First-principles data

Crystal & Space group & Case & Functional & Remark & Result & measured \\
\hline
CSi & Pmma & - & BLYP & without LO-TO splitting & maximum zone-center phonon frequency (no LO-TO splitting) 964 cm⁻¹ & CSi (3C (zinc blende), F-43m): highest zone-centre phonon = 797.5 cm⁻¹ (292 K, FTIR reflectance) \\
CuAu-I ordered InGaAs2 & P-4m2 & - & LDA & - & volume 25 Å³ per atom & - \\
Mn2Se4Zn & Fd-3m & -1.2% (001) biaxial strain & PBE & - & mean density of states in a window of roughly ±0.4 eV centred on E_F 0.445 states/eV per atom; spin polarization near the Fermi level 57.93 %; highest spin moment of any atom 3.758 μB; E_strained − E_unstrained 0.830 meV/atom; mean in-plane normal stress in the tension-positive convention -0.541 GPa & - \\
CdSe2Zn & Pmc2_1 & lattice fixed to that of CdZnS2 & Stillinger-Weber (force field) & - & lowest Γ-point phonon frequency excluding acoustic modes (imaginary reported as negative) 83.12 cm⁻¹ & - \\
GeSi2 & Imma & under an applied pressure of 4.5 GPa & LDA & - & volume 20 Å³ per atom & - \\
CrPtTi2 & Fm-3m & lattice fixed to that of Ti2MoPt & PBEsol & - & magnetization M 0.0 Bohr magnetons per atom & - \\
GeO8Si3 & C2 & - & HSE06 & - & computed minimum vertical band gap 6.542 eV & - \\
CsPbCl2Br & P4/mmm & -2% uniaxial strain along [100] & GW (G0W0@PBE) & - & computed band-gap energy 2.6 eV & unstrained CsPbCl2Br (alloy, Pnma): band gap = 2.88 eV \\
MnRb2Te2 & Ibam & -0.75% (001) biaxial strain & PBEsol+U & - & magnetization M 1.0 Bohr magnetons per atom & - \\
InGaSb2 & F-43m & - & HSE06 & doubtful: it includes the strain energy of another functional's geometry & relative energy vs. P-4m2 ordering 7.124 meV/atom & - \\
Cd2GeO6Sn & R3 & - & r2SCAN & - & hole effective mass (harmonic mean over directions) 2.096 m_e & - \\
Sr3Ir2O7 & Ccce & +2% uniaxial strain along [100] & SevenNet-l3i5 (machine-learned potential) & - & volume 14 Å³ per atom & - \\